Computed values

Q: What does the study of adsorption in HSE06+D4 (starting from r2SCAN's structures) give for a (0001)-oriented surface of pyrophanite (MnTiO3)?
A: The E_ads of OH (HSE06+D4) is 0.61 eV.

In the lab, CaNiIn4 (Cmcm) shows a volume of 22.13 Å³/atom (diffraction).
Task: estimate the r2SCAN+rVV10 result for orthorhombic CaNiIn4 in Cmcm, #63.
Answer: volume 22 Å³/atom